Calculated properties

| crystal | space group | system | functional | remark | result | measured |
|---|---|---|---|---|---|---|
| CuIr2Ti | P4/mmm | - | DFT-r2SCAN | - | formation energy -0.57 eV per atom | - |
| Li3TaSe4 | P-43m | - | DD-RSH-CAM | - | computed band gap 4.78 eV | - |
| PbIrScMg | F-43m | - | PET-OMat-S (machine-learned potential) | without LO-TO splitting | maximum zone-center phonon frequency (no LO-TO splitting) 266 cm⁻¹ | - |
| C11b Cr2Al | I4/mmm | - | HISS | - | cell volume per atom 12.1 Å³/atom | - |
| HgAg2GeTe4 | I-4 | - | DFT (LDA) | without LO-TO splitting | maximum zone-center phonon frequency (no LO-TO splitting) 212 cm⁻¹ | - |
| Pb2Sb2STe4 | R3m | - | DFT (LDA) | - | m_e* 0.27 m0 | - |
| Fe2Pt5Mn | I4/mmm | - | DFT-PBEsol | not the ground state | electronic DOS in a window of about ±0.2 eV centered on the Fermi energy 0.884 states/eV per atom; degree of spin polarisation around E_F -16.74 %; Hill-averaged shear modulus G_H 98.01 GPa; VRH Young's modulus 257.5 GPa; C11 386.5 GPa; C12 121.9 GPa | - |
| BiSbSeTe2 | P2/m | +0.75% [010] uniaxial strain | r²SCAN+D3(BJ) | - | cell volume per atom 32.1 Å³/atom | - |
| MgCd2SeTe2 | P3m1 | - | PET-OMAD-S (machine-learned potential) | without LO-TO splitting | maximum zone-center phonon frequency (no LO-TO splitting) 286 cm⁻¹ | - |
| Au2HfSr | P4/mmm | - | HISS | without LO-TO splitting | maximum zone-center phonon frequency (no LO-TO splitting) 134 cm⁻¹ | - |
| In2CdY | C2/m | - | r²SCAN+D3(BJ)-ATM | - | electronic DOS in a window of about ±0.4 eV centered on the Fermi energy 0.340 states/eV per atom | - |
| ordered Mg0.5Zn0.5Te | I-42d | biaxially strained by +1% in the (110) plane | DFT-r2SCAN | - | lowest zone-centre optic mode frequency (negative when imaginary) 58.26 cm⁻¹ | - |
| PtV3Hf2 | R-3m | -0.75% [0001] uniaxial strain | r²SCAN+D3(BJ) | - | electronic DOS in a window of about ±0.2 eV centered on the Fermi energy 0.775 states/eV per atom; elastic strain energy 0.742 meV atom⁻¹; uniaxial tensile stress (negative in compression) -1.866 GPa | - |
| Ti2ZrTe6 | P-31m | - | DFT (LDA) | - | computed band gap 0.00 eV | - |
| Ba2MgPd | R3m | - | DFT-HSE06 | doubtful: it includes the strain energy of another functional's geometry | formation energy -0.41 eV per atom | - |
| Al4PbSb4S | R3m | lattice fixed to that of CdAl4Sb4S | DFT-HSE06 | without LO-TO splitting | maximum zone-center phonon frequency (no LO-TO splitting) 460 cm⁻¹ | - |
| CdCaO2 | P3121 | - | DFT-HSE06 | - | computed band gap 2.90 eV | Cd0.5Ca0.5O (alloy, Fm-3m): optical gap = 2.83 eV |
| YCaKF6 | P-6 | - | HISS | - | computed lowest direct band-gap energy E_dir 10.95 eV; m_h* (harmonic average over directions) 5.182 m0; Hill-averaged shear modulus G_H 39.79 GPa; VRH Young's modulus 102.2 GPa; Poisson's ratio from the Hill-averaged bulk and shear moduli 0.284; polycrystalline P-wave velocity 5.792 km s⁻¹ | - |
| BP | P-6m2 | -3% [1-100] uniaxial strain | DFT (LDA) | - | elastic strain energy 17.24 meV atom⁻¹; uniaxial tensile stress (negative in compression) -11.94 GPa | - |
| Au3Ir | Pm-3m | - | MS2 | - | mean Fermi velocity ⟨v_F⟩ 3.967 10⁵ m/s | - |
| In5GaP4Bi2 | P3m1 | - | DFT-r2SCAN | - | computed band gap 0.00 eV | - |
| Pb3Ge5 | Pmm2 | - | OFR2 | - | formation energy 0.20 eV per atom | - |
| Sr4As2ClBr | P2/m | - | DFT-r2SCAN | doubtful | m_e* 0.44 m0 | - |
| ordered Si0.5Ge0.125Sn0.375 | Cm | - | SevenNet-l3i5 (machine-learned potential) | - | θ_D from the mean sound velocity 275.1 K | - |